DFT results

| crystal | space group | case | functional | result | observed |
|---|---|---|---|---|---|
| B2 AgCd | - | point defect Li_Ag, 6.25% Li | r²SCAN | unit cell dimension a 3.346 angstrom; average of the 8 shortest interatomic distances from the doping site 2.888 angstrom; change in cell volume per atom -0.478 % | - |
| YSc4In3N8 | C2/m | O substituting for N (next to 2 In, 2 Sc and 2 Y), 1 in 16 | r²SCAN | unit cell dimension a 21.42 angstrom; cell length b 3.255 angstrom; unit-cell edge length c 5.657 angstrom; average of the 6 shortest interatomic distances from the doping site 2.373 angstrom; change in cell volume per atom -0.014 % | - |
| HgSb₂ | - | (110)-oriented slab, about 10 Å thick | GGA-PBEsol | unit cell dimension a 8.200 angstrom; cell length b 9.307 angstrom; average nearest-neighbor distance 2.901 angstrom; distance between the outermost atomic planes 8.217 angstrom | - |
| trigonal BaRuSbO₆ | P312 | - | r²SCAN | unit cell dimension a 5.277 angstrom; unit-cell edge length c 5.775 angstrom | - |
| tetragonal SmRu₂P₂ | I4/mmm | point defect S_P, 25% S | GGA-PBEsol | unit cell dimension a 3.966 angstrom; unit-cell edge length c 10.61 angstrom; average of the 5 shortest interatomic distances from the doping site 2.432 angstrom; change in cell volume per atom 4.558 % | - |
| orthorhombic Sr₂AuZn₄Sn₃ | C222 | point defect Co_Zn (site 2 of 3), 1 in 12 | r²SCAN | unit cell dimension a 6.354 angstrom; cell length b 6.341 angstrom; unit-cell edge length c 11.36 angstrom; average of the 4 shortest interatomic distances from the doping site 2.635 angstrom; change in cell volume per atom -0.689 % | - |
| cubic IrCoGe₂ | Fm3̄m | - | r²SCAN | unit cell dimension a 6.028 angstrom; ρ_calc 12.02 g/cc; average nearest-neighbor distance 2.610 angstrom; separation of the closest pair of atoms 2.610 angstrom | - |
| CdSn2ZnO4 | Pm | - | r2SCAN+D3(BJ) | unit cell dimension a 4.741 angstrom; cell length b 3.278 angstrom; unit-cell edge length c 7.792 angstrom | - |
| tetragonal MnCoSn₄ | I422 | - | GGA-PBEsol | unit cell dimension a 6.431 angstrom; unit-cell edge length c 5.322 angstrom; ρ_calc 8.883 g/cc; average nearest-neighbor distance 2.719 angstrom; separation of the closest pair of atoms 2.661 angstrom | - |
| CuWO3F2 | P21/m | - | r²SCAN | unit cell dimension a 3.690 angstrom; cell length b 9.608 angstrom; unit-cell edge length c 5.218 angstrom | a = 5.223, b = 9.599, c = 3.67 Å (cell quoted from ICSD 60759, on the paper's own axes) |
| tetragonal Sc₂PdAu | P4/mmm | - | r²SCAN | unit cell dimension a 3.344 angstrom; unit-cell edge length c 6.666 angstrom | - |
| B2 CoGa | - | point defect Ta_Ga, 1 in 16 | r²SCAN | unit cell dimension a 2.868 angstrom; average of the 8 shortest interatomic distances from the doping site 2.502 angstrom | - |